DFT results

Formula & Symmetry & Case & expt. & Functional & Remark & Result \\
\hline
scheelite SrWO4 & I41/a & Lu substituting for Sr, 25% Lu & - & GGA-PBEsol & doubtful: differences from other cells or methods may come from unequal k-meshes, smearings or other settings & maximum site-projected spin moment 0.176 μB \\
WMo2VTe8 & P-6m2 & - & - & rVV10 & doubtful: the moment doesn't fit the electron count, so bands are partly filled on this k-mesh & maximum site-projected spin moment 1.035 μB \\
ordered BaZr0.5Ti0.5O3 & P4mm, tetragonal & Bi_Zr, 1-in-4 replacement & - & rMS-RPBEl & - & maximum site-projected spin moment 0.202 μB \\
MgTe & F-43m & Si substituting for Te, 1 in 16 & - & r²SCAN & doubtful & maximum site-projected spin moment 0.759 μB \\
NiF3 & R-3 & (11-20) surface, 9.6 Å film & - & r²SCAN & - & maximum site-projected spin moment 1.045 μB \\
CaCrF5 & C2/c, monoclinic & - & - & GGA-PBEsol & - & maximum site-projected spin moment 2.316 μB \\
SmAgPb & P63mc, hexagonal & (10-10) facet, 4.2 Å thick & - & PBEsol+SOC & - & maximum site-projected spin moment 5.552 μB; maximum magnitude of the site-projected orbital moment 1.958 μB \\
H4MnO2Br2 & C2/m, monoclinic & - & - & r²SCAN & not the ground state & maximum site-projected spin moment 4.529 μB \\
PdNiF6 & R-3, rhombohedral & (11-20) facet, 12.3 Å thick & - & HISS & - & maximum site-projected spin moment 1.815 μB \\
MgCoO3 & R-3, rhombohedral & - & - & vdW-DF & - & maximum site-projected spin moment 0.712 μB \\
MgCd2S3 & - & film with its surfaces parallel to the (10-10) planes, roughly 10 Å in thickness, a {211} face of the cubic parent, outermost cadmium substituted with manganese & - & LDA & - & maximum site-projected spin moment 4.033 μB \\
K2FeO6I & Fm-3m, cubic & - & - & r2SCAN+rVV10 & not the ground state & maximum site-projected spin moment 4.040 μB \\
Rb2CaBr4 & C2/m, monoclinic & Te_Br (next to 2 Ca), 1-in-20 replacement & - & r²SCAN & doubtful: two programs disagree under PBEsol & maximum site-projected spin moment 0.635 μB \\
TlFeBr3 & Pnma & (001) surface, 22.6 Å film & - & r²SCAN & - & maximum site-projected spin moment 3.593 μB \\
YCr2O6 & P-31m & (11-20) surface, 9.8 Å film & - & HSE06 & - & maximum site-projected spin moment 1.802 μB \\
Rh5NiAl4 & P4/mmm, tetragonal & (110) facet, 4.2 Å thick & - & GGA-PBEsol & - & maximum site-projected spin moment 0.447 μB \\
Cs4NiAs2 & R-3m, rhombohedral & - & - & GAM & - & maximum site-projected spin moment 0.837 μB \\
VPtSSe3 & Cm, monoclinic & 2D sheet, layer number N = 1 & - & HSE06+D3(BJ) & - & maximum site-projected spin moment 1.298 μB \\
LN-type zinc metatitanate & - & Ir_Ti, 1-in-8 replacement & - & r²SCAN & doubtful: differences from other cells or methods may come from unequal k-meshes, smearings or other settings & maximum site-projected spin moment 0.542 μB \\
copper(II) hexafluorozirconate & C2/m, monoclinic & (001) facet, 4.1 Å thick & - & HSE06 & doubtful & maximum site-projected spin moment 0.846 μB \\
Sn2NiF6 & P-3 & (10-10) surface, 5.1 Å film & - & GGA-PBEsol & - & maximum site-projected spin moment 1.651 μB \\
lithium manganese dioxide & Fddd, orthorhombic & - & LiMnO2 (Pmmn): ordered moment 3.69 μB (for Mn, at 11 K, by neutron diffraction, on a powder) & r2SCAN+rVV10 & - & maximum site-projected spin moment 3.364 μB \\
ScMnO3 & P21/c, monoclinic & - & ScMnO3 (hexagonal, P63cm): ordered moment 4 μB (for Mn, 4.2 K, approximate) & MS-B86bl & not the ground state & maximum site-projected spin moment 3.692 μB \\
Ag2Cu3F8 & C2/m, monoclinic & - & - & HSE12s & - & maximum site-projected spin moment 0.884 μB \\